According to GGA-PBEsol, Cs2ReCl6 in Fm-3m has a lattice parameter a of 10.21 Å. Experimentally, Cs2ReCl6 (Fm-3m) has a = 10.26 Å (K2PtCl6 type).
According to GGA-PBEsol, the (001) surface of B20 GeRu in #198 (4.8 Å thick layer) (remark: doubtful: the cells may differ in a second way, such as a distortion that only some of them made, so their differences needn't come from the stated change) has a surface energy σ of 1.54 J/m2.
At the MS2 level, the (001) surface of powellite (CaMoO₄) (5.8 Å thick layer) shows an EA of 3.81 eV.
At the GGA-PBEsol level, the (100) surface of IrCoSi2 in P21 (9.1 Å film) shows an average nearest-neighbor distance ⟨d_NN⟩ of 2.309 Å, a slab thickness d between the centres of the outermost atoms of 8.099 Å and a shortest interatomic contact of 2.258 Å.
According to PET-OMAD-S (machine-learned potential), ordered KBa₁.₅Sr₁.₅ in #160 has a cell volume per atom of 59.4 Å³/atom.
According to r2SCAN+SOC, Bi substituting for Ta in a sheet of TaS2 (under +4% of biaxial strain in its plane, 1 in 12) (remark: doubtful: it includes the strain energy of another functional's geometry) has a substitutional energy of 3.02 eV.
According to PBE+D3(BJ), BiCl₄Li in #12 has a calculated minimum direct band gap of 3.012 eV.
At the PET-MAD-S 1.6+D3(BJ) (machine-learned potential) level, AgCaP in #189 shows a cell volume per atom of 19.4 Å³/atom. As measured, it has a volume of 19.93 Å³/atom (diffraction).
According to GGA-PBE, a neutral H interstitial defect (Hᵢ) in ordered Sn₀.₁₂₅Si₀.₃₇₅Ge₀.₅ in #38 (32 atoms per supercell, pure elements as reference) has a formation enthalpy of 1.17 eV.
According to PET-OMat-S (machine-learned potential), Bi replacing Re (Bi_Re) in MoReS₂Te₂ in #44 (sublattice concentration 1/4) has a substitutional energy of 2.65 eV.
At the DFT-LDA level, P replacing Si (P_Si) (site 10 of 11) in ordered Ge₀.₀₆₂₅Si₀.₉₃₇₅ in #38 (sublattice concentration 1/30) (remark: doubtful: it includes the strain energy of another functional's geometry) shows a substitutional energy of 0.09 eV.
According to DFT-LDA, As replacing Ge (As_Ge) in Ge₂PbSi in #115 (sublattice concentration 1/16) has an electronic DOS in a window of about ±0.4 eV centered on the Fermi energy of 0.147 states/eV per atom.
At the HSE06@PBE level, a sheet of ordered W₀.₅Mo₀.₅Te₂ in #8 (1 monolayer) shows an ionization potential of 4.86 eV.
At the PET-OMat-S (machine-learned potential) level, Ta replacing Nb (Ta_Nb) in C15 Cr₂Nb (sublattice concentration 1/8) shows a substitutional energy of -0.27 eV.
At the revPBE level, the (100) surface of NiPtSi₂ in #31 (7.0 Å thick layer) shows an electronic DOS in a window of about ±0.2 eV centered on the Fermi energy of 0.425 states/eV per atom.
According to MACE-MPA-0 (machine-learned potential), the (010) surface of O₂Ti in #62 (5.7 Å thick layer) has a surface energy σ of 0.24 J/m2. In the lab, O2Ti (rutile, P42/mnm) shows a mean surface energy of 2.2 J/m² (anhydrous surface).
According to DFT-LDA, the (110) surface of B2 AlCo (3.9 Å thick layer) has an average nearest-neighbor distance ⟨d_NN⟩ of 2.427 Å, a slab thickness d between the centres of the outermost atoms of 2.289 Å and a shortest interatomic contact of 2.427 Å.
At the DFT-LDA level, a sheet of PtS₄Sn in #12 (1 monolayer) shows an ionization potential of 6.25 eV.
At the PET-MAD-S 1.6 (machine-learned potential) level, the (010) surface of Sc2In2AlN5 in Imm2 (6.9 Å film) shows a surface energy σ of 1.08 J/m2.
At the PBE+D3(BJ) level, ilmenite-type KO₃Sb shows a calculated minimum direct band gap of 2.748 eV.
According to DFT-LDA, GaInSb2 in P3m1 (remark: doubtful) has an electronic DOS in a window of about ±0.2 eV centered on the Fermi energy of 0.025 states/eV per atom.
According to GGA-PBEsol, C replacing N (C_N) (next to 4 Ga) in Ga₂InN₃ in #119 (+2% biaxial strain in the (001) plane (indexed on the ordered cell), 6.67% C doping) has a lattice parameter a of 3.348 Å, a unit-cell edge length c of 13.79 Å, an average distance from the dopant site to its 4 nearest neighbors of 1.992 Å and a ΔV_atom/V_atom of 0.310 %.
According to DFT-LDA, GePdPtSi in #31 has an electronic DOS in a window of about ±0.4 eV centered on the Fermi energy of 0.274 states/eV per atom.
According to SCAN, a (100) film of Ga₂O₃ (thickness of about 12 Å, with substitution of the outermost Ga by In) has a calculated band-gap energy of 2.46 eV.
At the GGA-PBEsol level, the (110) surface of Ru2PtNi in P4mm (5.7 Å film) shows a work function Φ of 5.14 eV.
At the SCAN level, the (11-20) surface of Ga2Al3As5 in Cm (6.0 Å film) shows an ionization potential of 5.47 eV.
According to r²SCAN, a neutral W vacancy defect (Vac_W) in HfNbO₈W₂ in #10 (periodic cell with 24 atoms) has an electronic DOS in a window of about ±0.4 eV centered on the Fermi energy of 0.230 states/eV per atom.
According to SevenNet-l3i5 (machine-learned potential), ordered Sn₀.₂₅Ge₀.₂₅Si₀.₅O₂ in #44 (remark: doubtful: the cell and its end members may not have kept one structure) has an excess enthalpy over a mechanical mixture of I41md SnSiO₄ and I41md GeSiO₄ of 25.09 meV atom⁻¹.
According to DFT-LDA, Li substituting for Mg (site 1 of 7) in BaMg14Ga in Amm2 (1 in 28) has a lattice parameter a of 10.15 Å, a lattice constant b of 6.267 Å, a unit-cell edge length c of 11.62 Å, an average distance from the dopant site to its 12 nearest neighbors of 3.153 Å and a ΔV_atom/V_atom of -0.518 %.
According to GGA-PBE, the (100) surface of CaSc2CO2 in I4/mmm (3.9 Å film) has an average nearest-neighbor distance ⟨d_NN⟩ of 2.100 Å, a slab thickness d between the centres of the outermost atoms of 3.890 Å and a shortest interatomic contact of 2.046 Å.
At the GGA-PBEsol level, Hg substituting for In (site 1 of 3) in In3Ga2AlSb6 in P1 (1 in 6) shows a lattice parameter a of 4.449 Å, a lattice constant b of 7.719 Å, a unit-cell edge length c of 11.87 Å, an average distance from the dopant site to its 4 nearest neighbors of 2.766 Å and a ΔV_atom/V_atom of -0.701 %.
According to DFT-LDA, a neutral Sn-on-Nb antisite defect (Sn_Nb) in cubic Nb₃Sn (Sn-rich limit, 32-atom supercell) (remark: doubtful: it includes the strain energy of another functional's geometry) has a formation enthalpy of -0.25 eV.